revPBE gives Cd2Au3 (C2/m) a density of states within about 0.2 eV of the Fermi energy of 0.253 states/eV per atom. vdW-DF gives AlGa3In2SbAs5 (Cm) (remark: doubtful: it includes the strain energy of another functional's geometry) an E_f of -0.23 eV per atom. GGA-PBEsol predicts that AlSc (R-3m) (with +4.5% equibiaxial strain applied parallel to (111)) has a cell length a of 4.943 Å and a c-axis lattice parameter of 5.761 Å. GGA-PBE predicts that the SiO2(100) surface (P21) (d_slab = 13.1 Å) has a calculated direct gap Eg,dir of 1.586 eV. As measured, bulk SiO2 (P42/mnm) has an optical gap of 8.75 eV (single crystal, 290 K, optical absorption threshold). PBE+D3(BJ) predicts that the neutral point defect V_W in TiWS2Te2 (P-6m2) (24-site supercell) has an average nearest-neighbor outward relaxation at the defect site of 0.035 Å and a largest host-atom relaxation distance of 0.092 Å. r²SCAN gives Si3Ge (P-4m2) a calculated E_gap of 0.56 eV. GGA-PBEsol predicts that the GaInS2Te(010) surface (Imm2) (d_slab = 11.2 Å) (remark: doubtful: the cell's symmetry or starting geometry may have kept it from a lower structure) has a γ_surf of 0.61 J/m^2. PBE0@PBE gives a nanosheet of BiSbSeTe2 (R3m) (2 layers thick) a calculated direct gap Eg,dir of 1.174 eV.